zinc-blende GaAs
functional: GGA-PBEsol
highest Γ phonon frequency (with NAC): 280 cm⁻¹
zone-center LO phonon frequency: 280 cm⁻¹
measured: zone-centre LO phonon = 292 cm⁻¹ (298 K, low electron density limit, Raman scattering)

cubic CaF2
functional: r2SCAN-L
remark: without LO-TO splitting
highest Γ-point phonon frequency: 326 cm⁻¹
measured: highest zone-centre phonon = 323 cm⁻¹ (fluorite, single crystal, 300 K, Raman spectroscopy)

alunite (KAl3(SO4)2(OH)6)
functional: AM05
K0: 54 GPa

Na2O2 (sodium oxide) (P-62m)
functional: MS2
volume: 12.2 A^3/atom
measured: volume = 12.48 Å³/atom (diffraction)

CsCl-type ScPt
functional: HSE06+D3
heat of formation: -1.37 eV/atom
measured: formation enthalpy = -209.6 kJ/mol

KFeO2 (Pbca)
functional: MS2
remark: in its own antiferromagnetic order
total magnetic moment per atom: 0.00 Bohr magnetons per atom

Re4Si7 (rhenium silicide) (Cm)
functional: PBE0
calculated direct band gap: 1.15 eV
measured: ReSi1.75 (alloy, triclinic, P1): smallest direct gap = 0.36 eV (298 K, optical measurements)

BaSnS2 (barium tin sulfide) (P21/c)
functional: revPBE+D3
volume: 28.0 A^3/atom
measured: volume = 28.57 Å³/atom (diffraction)

andradite garnet Ca3Fe2Si3O12
functional: RPBE
G (polycrystalline average): 69.3 GPa
polycrystalline Young's modulus E: 175 GPa
aggregate Poisson's ratio: 0.262
elastic stiffness constant C11: 219 GPa
elastic stiffness constant C12: 74.4 GPa
elastic stiffness constant C13: 74.4 GPa
measured: shear modulus = 90 GPa (andradite garnet), C11 = 289 GPa (andradite, garnet, single crystal, 298 K, 96 mol% andradite), C12 = 92 GPa (andradite, garnet, single crystal, 298 K, 96 mol% andradite)

3R-ZrCl2
functional: r2SCAN-L
volume: 22.3 A^3/atom
measured: volume = 21.33 Å³/atom (diffraction)

CdCl2-type NiCl2
functional: HSE06
static k value: 4.7

cubic Laves phase NdIr2
functional: BEEF-vdW
lattice parameter along the a axis: 7.718 angstrom
measured: a = 7.605 Å (C15 Cu2Mg type)

Li2ZrF6 (lithium zirconium fluoride) (P-31m)
functional: r²SCAN
calculated band gap Eg: 7.50 eV

zero-dimensional perovskite Cs4PbBr6, using the r2SCAN-rVV10 relaxed structure
functional: r2SCANh
calculated direct band gap: 4.81 eV
measured: optical gap = 3.6 eV (powder, 295 K, diffuse reflectance)

Heusler Co2MnGe
functional: B3LYP
lattice parameter along the a axis: 5.777 angstrom
measured: a = 5.744 Å (Cu2MnAl type)

CsTbCdSe3 (Cmcm)
functional: revTPSS
volume: 31.9 A^3/atom
measured: volume = 31.23 Å³/atom (153 K, diffraction)